IrSb2 [P21/c], (001) surface, 9.1 Å film | GGA-PBEsol | work function: 4.6 eV
CsNaTlBi [R3m], neutral Tl interstitial, 32-atom cell | HSEsol | calculated widest gap near the Fermi level: 0.641 eV | calculated gap between filled and empty levels: 0.000 eV | largest spin moment on one atom: 0.107 μB
rhombohedral BiZn$_{2}$ScO$_{6}$ [R3], neutral vacant Sc site, supercell of 40 atoms | r2SCAN+rVV10 | net spin moment of the cell: 3 μB | largest spin moment on one atom: 0.253 μB
trigonal TiNbCSn [P-3m1] | r²SCAN | lattice constant a: 3.210 Å | lattice constant c: 13.80 Å
monoclinic ordered AlP$_{0.8}$As$_{0.2}$ [Cm] | GGA-PBEsol | calculated widest gap near the Fermi level: 1.362 eV | calculated gap between filled and empty levels: 1.362 eV
orthorhombic ZnMn$_{3}$F$_{8}$ [C222], neutral vacant F site (site 1 of 3), 36-atom supercell, referenced to the pure elements | r2SCAN+rVV10 (remark: not the ground state) | formation energy: 5.6 eV
tetragonal RhRuBa$_{2}$Ge$_{2}$ [P-4m2], Ni dopant on a Rh site, substituted fraction x = 1/4 | DFT-LDA | density of states within about 0.4 eV of the Fermi level: 0.626 states/eV per atom
InSbSe, Pb dopant on a Sb site (site 2 of 2) in a sheet, substituted fraction x = 1/12 | MACE-MPA-0 (machine-learned potential) | substitution energy: 0.2 eV
hexagonal InNiNb$_{4}$C$_{2}$ [P-6m2], neutral O interstitial, 32-atom supercell, referenced to the pure elements | r2SCAN+rVV10 | formation energy: -1.5 eV
HfTa4C5 [I4/mmm], (110) surface, 8.9 Å film | r²SCAN | surface energy: 1.6 J/m2
orthorhombic SnZnAg$_{2}$S$_{2}$Te$_{2}$ [Fmm2] | r²SCAN | lattice constant a: 8.092 Å | lattice constant b: 8.621 Å | lattice constant c: 12.51 Å
orthorhombic Ga$_{2}$BaGe$_{2}$ (010) [Cmcm], film thickness 10.7 Å | r²SCAN | work function: 3.5 eV
orthorhombic Pt$_{3}$Rb$_{2}$S$_{4}$ [Fmmm] | GGA-PBEsol | volume: 25 Å³/atom [measured: volume = 25.59 Å³/atom (diffraction)]
orthorhombic Cu$_{2}$MgSiS$_{2}$Se$_{2}$ [Fmm2] | PBEsol+D3(BJ) | volume: 19 Å³/atom
CuMnGaSe3 [P1] | PET-OMat-S (machine-learned potential) | volume: 23 Å³/atom
monoclinic ordered In$_{0.6}$Al$_{0.4}$P$_{0.8}$Sb$_{0.2}$ [Cm], neutral vacant Al site (next to 1 P and 3 Sb), supercell of 30 atoms | r²SCAN | calculated gap between filled and empty levels: 0.000 eV | calculated widest gap near the Fermi level: 0.215 eV
orthorhombic Ni$_{2}$B [Pnma] | AM05 | density of states within about 0.4 eV of the Fermi level: 0.595 states/eV per atom
cubic ordered W$_{0.75}$Mo$_{0.25}$ [Fm-3m], Re dopant on a W site (next to 8 W), substituted fraction x = 1/24 | r2SCAN+SOC (remark: doubtful) | density of states within about 0.4 eV of the Fermi level: 0.518 states/eV per atom
triclinic Rh$_{2}$CrSe$_{4}$ [P-1], Mn dopant on a Rh site, substituted fraction x = 1/8 | HISS | net spin moment of the cell: 5.4 μB | largest spin moment on one atom: 4.484 μB
tetragonal PdRhLaSbAs [P4/nmm], neutral vacant Rh site, 30-atom supercell, referenced to the pure elements | PET-OMAD-S (machine-learned potential) | formation energy: 1.1 eV
monoclinic Pt$_{4}$Sr$_{3}$Ge$_{2}$ [C2/m], La dopant on a Sr site (12-fold site), substituted fraction x = 1/9 | WC | density of states within about 0.4 eV of the Fermi level: 0.437 states/eV per atom
tetragonal Al$_{5}$Rh$_{4}$Nb (110) [P4/mmm], film thickness 4.2 Å | HISS | calculated band gap: 0.0 eV
tetragonal Sn$_{4}$MoNb [I4/mcm], Bi dopant on a Sn site, substituted fraction x = 1/16 | SG4 (remark: doubtful: it includes the strain energy of another functional's geometry) | substitution energy: 0.4 eV
monoclinic Zn$_{8}$Co$_{4}$Hf [C2/m], neutral H interstitial, 26-atom supercell, referenced to the pure elements | DFT-LDA (remark: doubtful: it includes the strain energy of another functional's geometry) | formation energy: -0.7 eV
InGaS3 [Cmc21] | r2SCAN+D3(BJ) | volume: 22 Å³/atom
monoclinic Li$_{2}$MgSiSe$_{2}$S$_{2}$ [C2] | DFT-LDA | volume: 21 Å³/atom
2H-WSe$_{2}$, Fe dopant on a W site, substituted fraction x = 1/8 | r²SCAN | net spin moment of the cell: 2 μB | largest spin moment on one atom: 2.498 μB
hexagonal AlAg$_{5}$ (10-10) [P-62m], film thickness 8.6 Å | HSE | work function: 4.3 eV
PdBaGe$_{3}$, (100) slab, ≈9 Å thick, Pd → Ni substitution at the outermost Pd sites | HSE (remark: doubtful) | density of states within about 0.2 eV of the Fermi level: 0.341 states/eV per atom
tetragonal NiPdGe [P4/nmm], neutral Pd on the Ni site, supercell of 24 atoms | HSE03 | density of states within about 0.4 eV of the Fermi level: 0.154 states/eV per atom
tetragonal Al$_{2}$NiTa [P4/mmm] | GGA-PBEsol (remark: without LO-TO splitting) | highest zone-center phonon: 355 cm-1
2H-SnS$_{2}$ [P-3m1], As dopant on a S site, substituted fraction x = 1/18 | r2SCAN+D3(BJ) | calculated widest gap near the Fermi level: 1.083 eV | calculated gap between filled and empty levels: 0.000 eV [measured: SnS2 (P-3m1): band gap = 2.2 eV (n-type)]